DFT results

DFT-PBE gives Ta<sub>8</sub>CoNi<sub>3</sub> [P422] a density of 14.84 g/cm³, a mean distance to the nearest neighbour of 2.564 Å, a lattice constant a of 6.204 Å, a lattice constant c of 4.892 Å, a mean distance from Co to its 10 nearest neighbours of 2.587 Å and a mean distance from Ni to its 10 nearest neighbours of 2.600 Å. revPBE predicts that a B<sub>3</sub>As<sub>2</sub>Sb(100) slab [Imm2] (6.9 Å thin film) has an ionization potential of 5.01 eV. DFT-PBE predicts that an ordered Sc<sub>0.5</sub>Ga<sub>0.5</sub>N(10-10) slab [R-3m] (5.4 Å thin film) (remark: doubtful: the cells may differ in a second way, such as a distortion that only some of them made, so their differences needn't come from the stated change) has an electron affinity of 2.70 eV. DFT-PBE predicts that a sheet of MgTiO<sub>3</sub> has an electron affinity of 1.60 eV. DFT-PBEsol predicts that Pt<sub>2</sub>Co<sub>5</sub>Ni [Immm] has a formation energy of -0.01 eV/atom. WC gives a tetragonal HfO<sub>2</sub>(100) slab (7.2 Å thin film) an electron affinity of 2.17 eV. Experimentally, HfO2 (phase not stated) has an electron affinity of 2.7 eV. DFT-PBE gives a TaSiC<sub>2</sub>(11-20) slab [P3m1] (4.8 Å thin film) a density of states within about 0.2 eV of the Fermi level of 0.310 states/eV per atom. MACE-MPA-0 (machine-learned potential) gives an ordered Cd<sub>0.5</sub>Zn<sub>0.5</sub>S(11-20) slab [R3m] (4.0 Å thin film) a surface energy of 0.25 J/m2. DFT-PBEsol predicts that the Cd<sub>Zn</sub><sup>0</sup> defect in CdZnAsCl [R3m] (supercell of 28 atoms) has a calculated gap between filled and empty levels of 0.000 eV. HSE06@PBE predicts that GaAl2N3 [P3m1] has a calculated widest gap near the Fermi level of 4.504 eV and a calculated gap between filled and empty levels of 4.504 eV. Experimentally, GaAl2N3 (alloy, P63mc) has a band gap of 4.87 eV (film, optical transmittance and reflectance). DFT-PBE gives a fluorite-type CoSi<sub>2</sub>(111) slab [Fm-3m] (15.3 Å thin film) a work function of 4.99 eV. Experiment gives CoSi2 (Fm-3m) a work function of 4.4 eV. DFT-PBE predicts that ordered Hf<sub>0.5</sub>Ti<sub>0.5</sub>H<sub>2</sub> [R-3m] has a volume of 8.1 Å³/atom. revPBE gives NiAg [P4/mmm] (remark: doubtful) a density of states within about 0.4 eV of the Fermi level of 1.121 states/eV per atom and a spin polarisation near the Fermi level of -41.66 %. DFT-PBEsol predicts that ordered Na<sub>0.25</sub>Li<sub>0.75</sub>I [Pm-3m] has a transverse speed of sound in a polycrystal of 1.761 km/s and an elastic Debye temperature of 192.3 K. PBE0@PBE predicts that an ordered CsCl<sub>0.5</sub>I<sub>0.5</sub>(11-20) slab [R-3m] (10.0 Å thin film) has an ionization potential of 6.21 eV. PET-OMat-S (machine-learned potential) predicts that ordered W<sub>0.75</sub>Mo<sub>0.25</sub>N [Pmn2<sub>1</sub>] has a shear modulus (Hill average) of 135.1 GPa, a Young's modulus (Hill average) of 359.8 GPa, a Poisson's ratio (Hill average) of 0.332, a longitudinal speed of sound in a polycrystal of 6.155 km/s, a transverse speed of sound in a polycrystal of 3.088 km/s and an elastic Debye temperature of 473.8 K. MACE-MPA-0 (machine-learned potential) gives the V<sub>Bi</sub><sup>0</sup> defect in YbMg<sub>2</sub>Bi<sub>2</sub> [P-3m1] (-1.2% biaxial (0001) strain, 30-atom supercell, elemental reference states) a formation energy of 2.31 eV. DFT-PBEsol gives Zr<sub>3</sub>ScB<sub>2</sub>C<sub>4</sub> [Amm2] a formation energy of -0.69 eV/atom. PW91 predicts that Bi<sub>3</sub>Fe<sub>2</sub>NiS<sub>8</sub> [R3m] (remark: doubtful) has a magnetic moment of 0.49 μB/atom. PET-OMat-S+D3(BJ) (machine-learned potential) gives Nb<sub>8</sub>As<sub>5</sub>P<sub>2</sub>Se [P1] (long dopant–dopant distance) an interaction energy of the pair (negative for attraction) of 0.080 eV. DFT-PBE predicts that the Co<sub>Fe</sub> defect in L12-ordered Fe<sub>3</sub>Pt (dopant: Co, 4.17%) has a density of states within about 0.4 eV of the Fermi level of 1.079 states/eV per atom, a spin polarisation near the Fermi level of -49.58 %, a net spin moment of the cell of 66.54 μB and a largest spin moment on one atom of 2.734 μB. PBE+D3(BJ) predicts that In3GaSe4 [P1] has a hole mass (harmonic mean over directions) of 0.236 m_e. DFT-PBEsol predicts that a sheet of ordered W<sub>0.5</sub>Mo<sub>0.5</sub>Te<sub>0.75</sub>Se<sub>1.25</sub> (remark: doubtful) has a work function of 4.83 eV. MACE-MPA-0 (machine-learned potential) gives a CaPd<sub>2</sub>As<sub>2</sub>(100) slab [I4/mmm] (4.3 Å thin film) a surface energy of 0.68 J/m2. DFT-PBE predicts that Cs<sub>2</sub>CoNiCl<sub>6</sub> [P-3m1] has a lattice constant a of 7.398 Å and a lattice constant c of 5.957 Å. r2SCAN+rVV10 gives a sheet of CoC<sub>2</sub>N<sub>2</sub>S<sub>2</sub> [C2/m] (1L) a mean distance to the nearest neighbour of 1.400 Å, a height between the outermost atoms of 3.010 Å, a lattice constant a of 3.571 Å and a lattice constant b of 10.21 Å. DFT-PBE gives a neutral W vacancy in WN [P-3m1] (36-atom cell) a density of states within about 0.4 eV of the Fermi level of 0.409 states/eV per atom. DFT-HSE06 predicts that the (100) surface of Ga2BAs3 [Imm2] (7.6 Å film) has a calculated smallest direct gap of 1.272 eV. DFT-r2SCAN predicts that TaVNb<sub>2</sub>O<sub>10</sub> [P1] (remark: doubtful: it includes the strain energy of another functional's geometry) has an energy of mixing from TaNbO5 and VNbO5 in the Cm structure of 16.52 meV/atom. DFT-PBEsol gives AgBiO<sub>2</sub> [R-3m] a lattice constant a of 3.646 Å, a lattice constant c of 18.91 Å, a density of 7.983 g/cm³, a mean distance to the nearest neighbour of 2.122 Å and a mean distance from Bi to its 6 nearest neighbours of 2.383 Å. PET-OMAD-S (machine-learned potential) gives InAlS<sub>3</sub> [Cm] a volume of 20.7 Å³/atom. DFT-PBEsol predicts that a CdZrN<sub>2</sub>(10-10) slab [R-3m] (3.8 Å thin film) has a calculated band gap of 0.19 eV.